[PW91] Fe2P [Fm-3m]: DOS near EF (about ±0.2 eV) = 1.060 states/eV per atom, mean Fermi speed = 3.440 10⁵ m/s, spin polarisation in the vicinity of the Fermi level = -60.18 %, max. atomic spin moment ms = 0.998 Bohr magnetons [experiment: Fe2P (P-62m): ordered moment = 2.2 μB (for Fe, the largest, at the site with five P neighbours, by neutron diffraction)]
[GGA-PBE] monoclinic NiPtGeSi [Pm, #6]: DOS near EF (about ±0.2 eV) = 0.363 states/eV per atom